Simulation summary

PBEsol predicts that CaPt3Al2 in P6/mmm has a volume of 17 Å³/atom. LDA gives MgHg$_2$Se$_2$Te in Imm2, orthorhombic a volume of 29 Å³/atom. r2SCAN gives ordered Hf$_{0.5}$Zr$_{0.5}$In$_{0.5}$Al$_{0.5}$ in P4mm, tetragonal a volume of 20 Å³/atom. r2SCAN gives NaNbS$_3$ in R-3, rhombohedral a volume of 23 Å³/atom. PBEsol gives SiGe$_4$C in P3m1, trigonal (ε_[1-100] = +0.75%, uniaxial) a volume of 19 Å³/atom. rigid-ion Morse (force field) predicts that MgZnSnO$_4$ in Imma, orthorhombic has a volume of 11 Å³/atom. r2SCAN predicts that ScRhAu4 in C2/m has a volume of 17 Å³/atom. PBEsol gives LiSr$_2$AgO$_4$ in P4/mmm, tetragonal a volume of 14 Å³/atom. GFN1-xTB (tight binding) predicts that B$_2$NP in Pmc2$_1$, orthorhombic ((100) plane strained biaxially by -1.2%) has a volume of 9 Å³/atom. PBEsol+D3(BJ)+SOC gives SnH$_3$Cl in Cmc2$_1$, orthorhombic (P = 4 GPa) a volume of 13 Å³/atom. Tersoff (force field) predicts that Si$_3$C in Pmn2$_1$, orthorhombic ((100) plane strained biaxially by -1.5%) has a volume of 14 Å³/atom. Stillinger-Weber (force field) gives ordered ZnSe$_{0.2}$Te$_{0.8}$ in Imm2, orthorhombic a volume of 27 Å³/atom. r2SCAN gives spinel Fe$_2$PbO$_4$ (remark: not the ground state) a volume of 13 Å³/atom. rVV10 predicts that ZrW$_2$S$_5$Se in Cm, monoclinic (P = 3 GPa) has a volume of 20 Å³/atom. PBEsol gives Sc2YAlN4 in P3m1 a volume of 14 Å³/atom. PBEsol predicts that FrInS2 in C2/c has a volume of 35 Å³/atom. BEEF-vdW gives ordered TaGe$_{0.25}$Si$_{1.75}$ in Pmm2, orthorhombic a volume of 15 Å³/atom. MACE-MPA-0 (machine-learned potential) gives Li$_2$ScGaTe$_4$ in I-4, tetragonal a volume of 33 Å³/atom. HSE06 gives Ga$_2$NAs in P3m1, trigonal ((11-20) plane strained biaxially by +1.5%) a volume of 17 Å³/atom. PBEsol gives ZrSiC$_2$ in P3m1, trigonal ((0001) plane strained biaxially by -1.2%) a volume of 13 Å³/atom. PET-MAD-S 1.6 (machine-learned potential) gives indium tantalate in C2/m, monoclinic (ε_[010] = +1.5%, uniaxial) a volume of 14 Å³/atom. In experiments on unstrained InTaO4 (P2/c), the volume is 11.98 Å³/atom (diffraction). GFN1-xTB (tight binding) predicts that ordered Sn$_{0.375}$Ge$_{0.25}$Si$_{0.375}$ in P3m1, trigonal has a volume of 26 Å³/atom. r2SCAN+rVV10 gives titanium ditelluride in P6$_3$/mmc, hexagonal a volume of 27 Å³/atom. Experiment gives TiTe2 (P-3m1) a volume of 26.76 Å³/atom (diffraction). MACE-MPA-0 (machine-learned potential) predicts that SrCaCdAsSb in Cmc2$_1$, orthorhombic has a volume of 29 Å³/atom. LDA predicts that Ga$_3$AsSb$_2$ in P3m1, trigonal (P = 4 GPa) has a volume of 24 Å³/atom. r2SCAN+rVV10 gives ScRh3 in P63/mmc a volume of 15 Å³/atom. In the lab, ScRh3 (Pm-3m) shows a volume of 14.93 Å³/atom (diffraction). PET-OMat-S (machine-learned potential) gives TaWRe2P4 in Fmm2 a volume of 15 Å³/atom. PET-OMat-S (machine-learned potential) predicts that orthorhombic Ag₂ZnGeS₂Te₂ in Fmm2, #42 has a volume of 27 Å³/atom. SevenNet-0 (machine-learned potential) predicts that MnVCo$_6$In$_4$ in C2/m, monoclinic has a volume of 14 Å³/atom. OFR2 predicts that Mn3Al in Fm-3m (remark: not the ground state; doubtful) has a volume of 12 Å³/atom. WC gives Cs$_2$KCuF$_6$ in Fm-3m, cubic ((111) plane strained biaxially by -2.4%) a volume of 17 Å³/atom. HSE06 predicts that YHfTiIr$_2$ in F222, orthorhombic has a volume of 20 Å³/atom.